Computed values

| Compound | Symmetry | Case | expt. | Functional | Remark | Result |
|---|---|---|---|---|---|---|
| trigonal Zr2SSeTe2 | #156 | As at the Te position (As_Te) (site 1 of 2), substitution level 1/8 | - | r²SCAN | - | density of states within about 0.4 eV of the Fermi level 0.269 states/eV per atom |
| monoclinic HfZrSeS5 | #6 | two-dimensional structure, 2 layers thick | - | HSE06@PBE | doubtful | ionization potential 6.12 eV |
| monoclinic InGaAl4P6 | #8 | - | - | PBEsol | - | volume 21.1 Å³ per atom |
| Ni2GeSi | Pmm2 | (110) surface, 9.0 Å film | - | MACE-MPA-0 (machine-learned potential) | - | surface energy 0.80 J/m² |
| B4 zinc oxide | - | (10-10) slab, 14.2 Å thick film | - | PBE | - | mean distance to the nearest neighbour 1.952 Å; distance between the film's outermost nuclei 12.28 Å; shortest distance between two atoms 1.863 Å |
| trigonal Ga4TeSe3 | #156 | neutral Se vacancy (V_Se) (site 2 of 3), 32-site supercell | - | HSE06 | - | calculated widest gap near the Fermi level 0.534 eV; calculated gap between filled and empty levels 0.534 eV |
| triclinic LaB2O4Br | #2 | - | - | HSE06@PBE | - | calculated band gap 6.01 eV |
| IrCoSi4 | P4/mmm | (101) surface, 9.6 Å film | - | r²SCAN | doubtful: the cell's symmetry or starting geometry may have kept it from a lower structure | work function 5.14 eV |
| tetragonal Ru2ZnGe | #123 | (110) slab, 4.2 Å thick film | - | vdW-DF-cx | - | work function 4.82 eV |
| hexagonal MoSeTe | #186 | two-dimensional structure, 2 layers thick | - | HSEsol | doubtful | ionization potential 5.93 eV |
| ReO3-type scandium fluoride | - | Mn at the Sc position (Mn_Sc), substitution level 1/8 | - | PBE | - | lattice constant a 4.040 Å; mean distance from the doped site to its 6 nearest neighbours 1.969 Å; change in volume per atom -1.628 % |
| monoclinic Ta2ReMoS8 | #8 | - | - | LDA | doubtful: it includes the strain energy of another functional's geometry | energy of mixing from TaMoS4 and TaReS4 in the Pm structure -10.65 meV/atom |
| cubic cadmium telluride | - | - | band gap 1.5 eV (zinc blende) | HSE06@PBE | - | calculated band gap 1.29 eV |
| trigonal Mo3CrN4 | #164 | (10-10) slab, 9.8 Å thick film | - | PBE | doubtful | surface energy 1.89 J/m² |
| orthorhombic BeZn2S2Se | #44 | (010) slab, 16.7 Å thick film | - | r²SCAN | - | ionization potential 6.05 eV |
| PdNi2 | P-3m1 | (11-20) surface, 3.9 Å film | - | PBEsol | - | work function 4.72 eV |
| trigonal Cd5HgTe6 | #156 | neutral Te vacancy (V_Te) (site 1 of 6), 36 atoms per supercell, pure elements as reference | - | PET-MAD-S 1.6+D3(BJ) (machine-learned potential) | - | formation energy 1.71 eV |
| trigonal Cd6S3Se2Te | #156 | neutral Cd vacancy (V_Cd) (site 1 of 6), 36-site supercell | - | PBE | - | mean outward shift of the defect site's first shell of neighbours -0.022 Å; largest shift of a host atom 0.268 Å |
| orthorhombic MnCoSi | - | - | ordered moment 3 μB (TiNiSi type, for Mn, approximate) | LDA | - | density of states within about 0.4 eV of the Fermi level 0.816 states/eV per atom; spin polarisation near the Fermi level -14.09 %; largest spin moment on one atom 2.649 μB |
| diamond cubic Si | Fd-3m | (111) surface, 18.8 Å film, hydrogen-capped | - | PBE | - | ionization potential 4.74 eV |
| trigonal GeSi2C2Sn | #156 | B at the Ge position (B_Ge), substitution level 1/4 | - | PBEsol | - | substitution energy -1.16 eV |
| thortveitite-type indium germanate | #12 | (110) slab, 10.6 Å thick film | - | PBE | - | surface energy 0.74 J/m² |
| fluorite-type nickel disilicide | - | (111) slab, 12.6 Å thick film | - | LDA | - | density of states within about 0.2 eV of the Fermi level 0.331 states/eV per atom |
| rhombohedral Na2ClBr | #166 | (11-20) slab, 15.9 Å thick film | - | PBE | - | calculated band gap 4.13 eV |
| monoclinic Al2ScGaO6 | #8 | - | - | BLYP | doubtful: it includes the strain energy of another functional's geometry | energy of mixing from AlGaO3 and AlScO3 in the C2/m structure 46.52 meV/atom |
| 2H-molybdenum ditelluride | #194 | - | - | PBE | - | hole mass (harmonic mean over directions) 1.503 m_e |
| trigonal MgCdTe2 | #156 | - | - | HSE06@PBE | - | calculated band gap 2.22 eV |
| trigonal NiCuAl3 | #156 | - | - | PET-OMat-S (machine-learned potential) | - | lowest optical phonon at the zone centre (negative if imaginary) 159.5 cm⁻¹ |
| CsCl-type AgY | - | - | volume 23.70 Å³/atom (diffraction) | r²SCAN | - | volume 23.9 Å³ per atom |
| NiCo2S4 | I41/amd | Cr substituting for Ni, 1 in 4 | - | PBEsol | - | lattice constant a 6.526 Å; lattice constant c 9.260 Å; mean distance from the doped site to its 4 nearest neighbours 2.175 Å; change in volume per atom 1.421 % |
| trigonal K2NaCl3 | #164 | Se at the Cl position (Se_Cl) (next to 6 K), +1.5% biaxial strain in the (0001) plane (cubic {111}), 16.7% Se substitution | - | PBEsol | - | lattice constant a 4.314 Å; lattice constant c 10.69 Å; mean distance from the doped site to its 6 nearest neighbours 3.338 Å; change in volume per atom 3.907 % |
| B2 cesium iodide | - | (110) slab, 13.2 Å thick film | - | PET-OMAD-S (machine-learned potential) | - | surface energy 0.11 J/m² |